DFT results

formula; symmetry; case; measured; functional; result
ordered InSe0.75S0.25; P3m1; P3m1 order with 0% unlike pairs; -; PBE+D3(BJ); "density 5.356 g/cm³; mean distance to the nearest neighbour 2.624 Å; lattice constant a 3.987 Å; lattice constant c 32.80 Å"
HfNbN2; P4/mmm; -; -; LDA; "density 11.58 g/cm³; mean distance to the nearest neighbour 2.204 Å; lattice constant a 3.116 Å; lattice constant c 4.420 Å; mean distance from the Nb site to its 6 nearest neighbours 2.206 Å"
CsCu2I3; Cmcm; -; density 5.01 g/cm³ (single crystal), a = 10.505, b = 13.147, c = 6.072 Å (diffraction, on the paper's own axes); PBEsol; "density 5.138 g/cm³; mean distance to the nearest neighbour 2.791 Å; lattice constant a 11.35 Å; lattice constant b 13.62 Å; lattice constant c 5.358 Å; mean distance from the I site to its first shell of neighbours 2.624 Å"
WTa2; P-3m1; -; -; PBE; "density 17.31 g/cm³; mean distance to the nearest neighbour 2.810 Å; lattice constant a 4.607 Å; lattice constant c 2.849 Å; mean distance from the Ta site to its 8 nearest neighbours 2.836 Å"
Sn3MoS8; P-6m2; -; -; r²SCAN+D3(BJ); "density 4.591 g/cm³; mean distance to the nearest neighbour 2.551 Å; lattice constant a 3.474 Å; lattice constant c 24.53 Å; mean distance from the Sn site to its 6 nearest neighbours 2.572 Å"
Hf2WC3; I4/mmm; -; -; r²SCAN; "density 13.71 g/cm³; mean distance to the nearest neighbour 2.220 Å; lattice constant a 3.212 Å; lattice constant c 13.55 Å; mean distance from the W site to its 6 nearest neighbours 2.247 Å"
ordered Ta0.5Nb0.5P; P4/mmm; -; -; PBE; "density 8.570 g/cm³; mean distance to the nearest neighbour 2.531 Å; lattice constant a 3.580 Å; lattice constant c 5.078 Å; mean distance from the P site to its 6 nearest neighbours 2.534 Å"
rock-salt SnTe; Fm-3m; -; density 6.5 g/cm³ (cubic, 298 K), a = 6.28 Å (cubic); PBEsol; "density 6.611 g/cm³; mean distance to the nearest neighbour 3.139 Å; lattice constant a 6.278 Å; mean distance from the Sn site to its 6 nearest neighbours 3.139 Å"
willemite-II silicon nitride; -; -; Si3N4 (phase not stated): density 3.19 g/cm³ (theoretical density); PBE; "density 3.380 g/cm³; mean distance to the nearest neighbour 1.761 Å; lattice constant a 6.508 Å; shortest distance from Si to another atom 1.761 Å"
ordered Mg0.625Cd0.375S; Cmm2; -; -; PBEsol; "density 3.180 g/cm³; mean distance to the nearest neighbour 2.459 Å; lattice constant a 8.096 Å; lattice constant b 8.097 Å; lattice constant c 11.39 Å"
Rb2PdAgF6; Fm-3m; -; -; PBEsol; "density 5.139 g/cm³; mean distance to the nearest neighbour 2.278 Å; lattice constant a 8.641 Å; mean distance from the Rb site to its 12 nearest neighbours 3.057 Å"
GeTi3O8; C2/m; -; -; PBEsol; "density 4.708 g/cm³; mean distance to the nearest neighbour 1.916 Å; lattice constant a 9.097 Å; lattice constant b 5.866 Å; lattice constant c 4.551 Å; β of the conventional cell 90.15 °"
PCoS3; P4mm; -; -; rev-vdW-DF2; "density 3.468 g/cm³; mean distance to the nearest neighbour 2.191 Å; lattice constant a 4.172 Å; lattice constant c 5.120 Å; mean distance from the P site to its 4 nearest neighbours 2.369 Å"
ordered BaZr0.5Ti0.5O3; P4/mmm; -; -; PBE; "density 5.986 g/cm³; mean distance to the nearest neighbour 2.206 Å; lattice constant a 5.830 Å; lattice constant c 4.160 Å; mean distance from the Ba site to its first shell of neighbours 2.917 Å"
TiPtTe4; P2/m; -; -; PBE+D3(BJ); "density 8.192 g/cm³; mean distance to the nearest neighbour 2.723 Å; lattice constant a 5.812 Å; lattice constant b 3.915 Å; lattice constant c 6.710 Å; β of the conventional cell 90.48 °"
YBiAl2O6; R32; -; -; PBE; "density 6.931 g/cm³; mean distance to the nearest neighbour 1.999 Å; lattice constant a 5.362 Å; lattice constant c 12.93 Å; mean distance from the Bi site to its 3 nearest neighbours 2.355 Å"